{"formula": "LuAgTe₂", "sg": "P3m1, No. 156", "expt.": "density 8.06 g/cm³ (trigonal, CuScS2 type, X-ray)", "xc": "r²SCANh", "computed min. direct gap [eV]": 2.65, "computed SOC-corrected band gap [eV]": 1.65, "density [g/cc]": 7.20, "energy above the convex hull of competing phases [meV atom⁻¹]": 19}
{"formula": "HgCd2O3", "sg": "C2/m", "xc": "DFT-HSE06", "computed min. direct gap [eV]": 1.55}
{"formula": "K₂WO₄", "sg": "C2/m, No. 12", "xc": "r²SCAN+U", "computed min. direct gap [eV]": 5.39}
{"formula": "MgMnO₃", "sg": "R3̄, No. 148", "xc": "DFT-HSE06", "computed min. direct gap [eV]": 4.24}
{"formula": "anti-Ruddlesden–Popper Ca₄Bi₂O", "xc": "DFT-HSE06", "computed min. direct gap [eV]": 1.76}
{"formula": "CuGaSeS", "sg": "I2₁2₁2₁, No. 24", "expt.": "CuGaSeS (I-42d): band gap 2.08 eV (experimental value quoted from Samanta)", "xc": "DFT-HSE06", "computed min. direct gap [eV]": 1.74, "computed SOC-corrected band gap [eV]": 1.72}
{"formula": "Mg₂InPN₄", "sg": "Pmn2₁, No. 31", "xc": "DFT-HSE06", "computed min. direct gap [eV]": 3.29, "density [g/cc]": 4.39, "energy above the convex hull of competing phases [meV atom⁻¹]": 26}
{"formula": "Ge(OH)Br", "sg": "P1̄, No. 2", "xc": "r²SCAN+rVV10", "computed min. direct gap [eV]": 3.11}
{"formula": "ScIn(BO₃)₂", "sg": "R3̄, No. 148", "xc": "DFT-HSE06", "computed min. direct gap [eV]": 6.29, "computed SOC-corrected band gap [eV]": 5.98}
{"formula": "Ba₃(BO₃)As", "sg": "P6₃/mmc, No. 194", "xc": "DFT-HSE06", "computed min. direct gap [eV]": 2.48, "computed SOC-corrected band gap [eV]": 2.29}
{"formula": "Cu₂SnO₃", "sg": "Cmc2₁, No. 36", "xc": "DFT-HSE06", "computed min. direct gap [eV]": 1.01}
{"formula": "Y2ZrO5", "sg": "C2/c", "xc": "DFT-HSE06", "computed min. direct gap [eV]": 4.88}